We ran GW (G0W0@PBE) on cubic Mg2OsH6 (space group Fm-3m) (-1.5% biaxial strain in the (111) plane) and found that its calculated min. direct gap is 4.689 eV.

When trigonal CaGaSnH (space group P3m1) is calculated with GGA-PBE, the cell volume per atom is 20.8 Å³/atom. In experiments on it, the volume is 20.68 Å³/atom (diffraction).

We ran GGA-PBEsol on orthorhombic yttrium niobate (YNbO4) (space group Cmmm) (at 1.5 GPa) and found that its electron effective mass m* is 0.83 m_e.

We ran BLYP on orthorhombic CoPt2NiAl4 (space group Amm2) (+3% biaxial strain in the (001) plane) and found that its density of states N(E) averaged over approximately EF ± 0.2 eV is 0.529 states/eV per atom.

When orthorhombic ordered Ga0.25Al0.75Sb (space group Pmm2) is calculated with GGA-PBEsol, the calculated bandgap energy is 0.00 eV.

When Ga7N3As3P (space group R3m) is calculated with GGA-PBE, the D_calc is 5.186 g/cm³, the average nearest-neighbor distance ⟨dNN⟩ is 2.156 angstrom, the cell parameter a is 3.684 angstrom, the c lattice constant is 64.22 angstrom and the ⟨d⟩ from the P site to its 4 NNs is 2.323 angstrom.

We ran GGA-PBEsol on RuNbO4 (space group Cmmm) and found that its heat of formation is -1.87 eV atom⁻¹.

We ran r2SCAN meta-GGA on marcasite-type nickel diantimonide (+1.6% biaxial strain in the (010) plane, other dimensions held) and found that its average nearest-neighbor distance ⟨dNN⟩ is 2.557 angstrom, its minimum first-shell distance around Sb is 2.557 angstrom and its longest Sb–neighbour distance in the first coordination sphere is 2.911 angstrom.

When orthorhombic MnFeCo (space group Fmm2) is calculated with GGA-PBE, the net magnetization is 0.00 μ_B/atom.

We ran GGA-PBEsol on tetragonal potassium cobalt fluoride (KCoF3) (space group P4/mmm) (at 3 GPa) and found that its cell volume per atom is 12.7 Å³/atom. Measurements on KCoF3 (Pm-3m) at ambient pressure find a volume of 13.49 Å³/atom (diffraction).

We ran PBE+D3(BJ) on Na2BiSbO6 (space group R3) (+1% biaxial strain in the (0001) plane) (remark: doubtful) and found that its mh* (harmonic average over directions) is 5.498 m_e.

We ran r2SCAN meta-GGA on diamond cubic Si (space group Fd-3m) and found that its compression modulus is 98 GPa. As measured, it has a bulk modulus of 98.8 GPa (isothermal).